Ba2PdCu (R3m) was studied in HISS, where its calculated bandgap equals 0.0 eV. Within HSE06+D3, HfSnS4 (P3m1) is found to have a min. optical phonon freq. at Γ (imag. as negative) of 16.72 cm⁻¹. Within r2SCAN+rVV10, NiFeSe2 (P-4m2) (remark: not the ground state; doubtful; without LO-TO splitting) is found to have a highest Γ-point phonon frequency of 286 cm⁻¹. Within LDA (VWN), Co3AgC (Pm-3m) is found to have a total magnetic moment per atom of 0.4 Bohr magnetons per atom. Zr4TiZn (P4/mmm) was studied in MACE-MPA-0 (machine-learned potential) (remark: doubtful: it relaxed to a cell whose proportions differ from the given one's by over 8%), where its modulus of rigidity (Hill average) equals 29.04 GPa, its VRH Young's modulus equals 79.10 GPa, its elastic constant C11 equals 123.4 GPa, its elastic constant C12 equals 66.87 GPa, its elastic constant C13 equals 92.62 GPa and its elastic constant C33 equals 112.9 GPa. Sn3Si7 (I-4m2) was studied in DFT-LDA, where its volume equals 23 A^3/atom. Within rSCAN, YScZnAg (F-43m) is found to have a volume of 21 A^3/atom. AlTiPt6 (P4/mmm) was studied in SevenNet-0 (machine-learned potential), where its modulus of rigidity (Hill average) equals 50.83 GPa, its VRH Young's modulus equals 141.4 GPa, its elastic constant C11 equals 275.6 GPa, its elastic constant C12 equals 186.0 GPa, its elastic constant C13 equals 183.4 GPa and its elastic constant C33 equals 281.7 GPa. Ti2CN4 (P-3m1) was studied in DFT (PBEsol), where its static dielectric constant equals 30. BaRa2PbF8 (P4/mmm) was studied in DFT (PBEsol), where its mh* (harmonic average over directions) equals 3.781 m0, its modulus of rigidity (Hill average) equals 23.34 GPa, its VRH Young's modulus equals 62.19 GPa, its highest zone-center phonon frequency of the computed cell equals 315.7 cm⁻¹, its formation energy referenced to the Pm-3m phases of BaRa3F8 and BaPb3F8 equals 8.316 meV per atom and its ν_VRH equals 0.333. L12 Pt3Ti (Pm-3m) was studied in WC, where its volume equals 15 A^3/atom. Experimentally, Pt3Ti (Pm-3m) has a volume of 14.80 Å³/atom (diffraction). Ta2V3Fe (R-3m) was studied in DFT (PBEsol), where its elastic constant C33 equals 360.2 GPa, its elastic constant C44 equals 98.71 GPa, its ν_VRH equals 0.324, its aggregate compressional wave velocity VP equals 5.614 km s⁻¹, its shear sound speed (polycrystalline) equals 2.867 km s⁻¹ and its Debye temperature from elastic constants equals 396.2 K. BeHgZnS3 (Imm2) (+1.5% biaxial strain in the (100) plane) was studied in HSE06 hybrid DFT, where its calculated Eg^dir equals 2.206 eV. Within HSE06+D3(BJ), ZrTe2S6 (C2/m) is found to have an E_f of -0.6 eV/atom. Pb2Ti3O8 (C2/m) (+1% (010) biaxial strain) was studied in DFT-LDA, where its strain-induced change in total energy equals 1.372 meV per atom and its mean in-plane stress (negative in compression) equals 1.646 GPa. Within r2SCAN meta-GGA, K2TeBr4I2 (I4/m) is found to have a lattice parameter a of 7.635 Å, a c-axis lattice parameter of 11.55 Å, a crystallographic density Dx of 3.843 g/cm^3, a mean nearest-neighbour (NN) spacing of 2.948 Å, a minimum distance from Br to its nearest neighbors of 2.723 Å and a distance from Br to its farthest first-shell neighbor of 2.723 Å. GaAl4Sb5 (Imm2) was studied in r2SCAN+D4, where its E_f equals -0.2 eV/atom. Within DFT-LDA, CdGePBi (I212121) (remark: without LO-TO splitting) is found to have a highest Γ-point phonon frequency of 324 cm⁻¹. MgGd3O (Pm-3m) was studied in r2SCAN meta-GGA (remark: not the ground state), where its volume equals 23 A^3/atom. Ti4CO (P2/m) was studied in HSE06 hybrid DFT, where its min. optical phonon freq. at Γ (imag. as negative) equals 180.0 cm⁻¹. Within PET-OMat-S (machine-learned potential), D019 Fe3Ga (+1.6% strain applied along the [0001] axis) is found to have a min. optical phonon freq. at Γ (imag. as negative) of 124.8 cm⁻¹. Within r2SCAN+SOC, RbGeSbI6 (P312) is found to have a mh* (harmonic average over directions) of 3.468 m0. Within HSE06 hybrid DFT, Na6Al2As3P (Cm) is found to have a calculated bandgap of 1.8 eV. Within r2SCAN meta-GGA, CaAgZnSi2 (I-4m2) is found to have an electronic density of states near the Fermi level (within about 0.2 eV) of 0.185 states/eV per atom.